Within DFT (PBEsol), ScIn2AlO6 (R3) (+2% uniaxial strain along [1-100]) (remark: doubtful: the differences between the cells may be largely numerical noise or rounding) is found to have a hole effective mass m_h* harmonically averaged over directions of 2.762 m_e. Within PET-OMat-S (machine-learned potential), chalcopyrite AgGaS2 (I-42d) (+2% biaxial strain in the (001) plane) is found to have a mean atomic volume of 22 Å³ per atom. In the lab, unstrained AgGaS2 (I-42d) shows a volume of 21.15 Å³/atom (diffraction). B2 cesium chloride was studied in DFT (PBE), where its mean atomic volume equals 35 Å³ per atom. Measurements on it find a volume of 35.04 Å³/atom (diffraction). TiZrGeSi3 (C222) was studied in PET-OMat-S (machine-learned potential), where its ΔH_f equals -0.5 eV/atom. SiO2 (silicon dioxide) (No. 1) was studied in DFT-LDA (remark: doubtful), where its hole effective mass m_h* harmonically averaged over directions equals 4.543 m_e. In3Cu5O4 (Cm) (at 6 GPa) was studied in r2SCAN meta-GGA, where its mean atomic volume equals 15 Å³ per atom. Ca3PF3 (Pm-3m) was studied in DFT-LDA, where its calculated smallest valence-to-conduction band gap at the same k-point equals 2.070 eV. face-centered cubic aluminum (started as I4/mmm) was studied in r2SCAN+rVV10, where its density of states within about 0.2 eV of the Fermi energy equals 0.345 states/eV per atom, its ⟨v_F⟩ equals 15.35 10⁵ m/s, its Voigt–Reuss–Hill shear modulus equals 46.62 GPa, its aggregate Young's modulus Y (VRH) equals 120.0 GPa, its elastic constant C11 equals 147.7 GPa and its elastic constant C12 equals 67.40 GPa. In the lab, it shows a shear modulus of 27 GPa (99.5% pure), a Young's modulus of 69 GPa (bulk), a C11 of 107.3 GPa (fcc, single crystal, 298 K) and a C12 of 61 GPa (fcc, single crystal).